Within HSE, Sc2Ge2S5 (P-3m1) is found to have a calculated smallest direct gap of 1.375 eV.
Within r2SCAN+D3(BJ), SnTiSSe3 (P3m1) (in the SnGeSSe3 lattice) is found to have a mean distance to the nearest neighbour of 2.593 Å and a mean distance from the Ti site to its 6 nearest neighbours of 2.579 Å.
Within r²SCAN, Rb2ScTa2O8 (P4/mmm) (on the lattice of Cs2ScTa2O8) is found to have a density of states within about 0.4 eV of the Fermi level of 0.366 states/eV per atom.
Within PBE+D3(BJ), In8Te2Se3S3 (Pm) (+1.5% (001) biaxial strain) is found to have a longest distance from S to its first shell of neighbours of 2.587 Å and a strain normal to the (001) plane of -1.225 %.
Within r²SCAN, WAl4 (Cm) is found to have a lattice constant a of 5.238 Å, a lattice constant b of 17.68 Å, a lattice constant c of 5.197 Å, a density of 6.128 g/cm³, a mean distance to the nearest neighbour of 2.608 Å and a β of the conventional cell of 99.74 °. In experiments on it, the density is 6.04 g/cm³ (X-ray).
PdNi (R-3m) was studied in WC, where its net moment equals 0.51 μB/atom.
Within DFT-LDA, fcc palladium (+2% (001) biaxial strain, out-of-plane dimension fixed) is found to have a density of states within about 0.2 eV of the Fermi level of 2.211 states/eV per atom and a mean Fermi velocity of 2.852 10⁵ m/s.
BaAl2HfO6 (R32) was studied in MACE-MPA-0 (machine-learned potential), where its volume equals 11.2 Å³/atom.
WTaCSi (R3m) was studied in DFT-LDA (remark: doubtful: it includes the strain energy of another functional's geometry), where its energy of formation equals -0.19 eV/atom.
hcp indium (P63/mmc) (hexagonal close-packed starting structure) was studied in DFT-LDA, where its transverse speed of sound in a polycrystal equals 0.613 km/s and its elastic Debye temperature equals 71.50 K. Measurements on In (A6 (tetragonal), I4/mmm) find a transverse speed of sound of 710 m/s. Measurements on In (I4/mmm) find a Debye temperature of 108 K.
Li2SiO3 (Cmc21) (-3.6% biaxial strain in the (001) plane) was studied in rev-vdW-DF2, where its mean electron mass equals 0.55 m_e.
Within r2SCAN+D3(BJ), Hf2ZrS3Se3 (P3m1) is found to have an energy of formation of -1.73 eV/atom.
AlBP2 (P3m1) was studied in PET-MAD-S 1.6 (machine-learned potential), where its lowest optical phonon at the zone centre (negative if imaginary) equals 141.0 cm⁻¹.
Co (Im-3m) was studied in DFT-LDA, where its net moment equals 1.67 μB/atom. As measured, Co (Im-3m) has a saturation moment per atom of 1.41 μB (bcc).
Cu5NiSn2 (Amm2) (-2% (010) biaxial strain) was studied in r²SCAN, where its longest distance from Cu to its first shell of neighbours equals 3.003 Å and its strain normal to the (010) plane equals 2.974 %.
Within r²SCAN, InGa2AlO6 (R3) (+1.5% uniaxial strain along [0001]) is found to have a hole mass (harmonic mean over directions) of 1.583 m_e.
A sheet of Pb2SSe was studied in PET-MAD-S 1.6 (machine-learned potential), where its mean in-plane Young's modulus of the sheet equals 31.50 N/m.
Within PBE+D4, AgCaAlAs2 (Pmmm) is found to have a volume of 26.5 Å³/atom.
Mg4HfSiO8 (C2/m) was studied in r²SCAN (remark: doubtful: it includes the strain energy of another functional's geometry), where its energy of formation equals -3.12 eV/atom.
Within LAK, L10 NiFe (P4/mmm) is found to have a density of states within about 0.2 eV of the Fermi level of 0.589 states/eV per atom, a mean Fermi velocity of 5.258 10⁵ m/s, a spin polarisation near the Fermi level of -59.18 % and a largest spin moment on one atom of 3.013 μB. Measurements on Fe0.5Ni0.5 (alloy, Fm-3m) find an ordered moment of 2.54 μB (single crystal, for Fe, 300 K, disordered, neutron scattering).
BaPt5 (P6/mmm) (+0.75% (0001) biaxial strain) was studied in GGA-PBE, where its calculated band gap equals 0.00 eV.
FeO (P42/mmc) (on the lattice of CuO) was studied in GGA-PBE, where its density of states within about 0.2 eV of the Fermi level equals 1.266 states/eV per atom, its mean Fermi velocity equals 1.667 10⁵ m/s, its spin polarisation near the Fermi level equals -50.92 % and its largest spin moment on one atom equals 2.617 μB. As measured, FeO (Fm-3m) has an ordered moment of 4.03 μB (for Fe, for the composition Fe₀.₉₉O, at 8 K, by neutron diffraction, on a powder).
Within MACE-MPA-0 (machine-learned potential), LuGaAl2O6 (R3) (remark: without LO-TO splitting) is found to have a top optical phonon of 679 cm-1.
Within PET-OMat-S (machine-learned potential), zinc germanium nitride (R3m) (external pressure of 7.5 GPa) is found to have a volume of 11.4 Å³/atom. In the lab, ZnGeN2 (Pna21) at ambient pressure shows a volume of 11.40 Å³/atom (diffraction).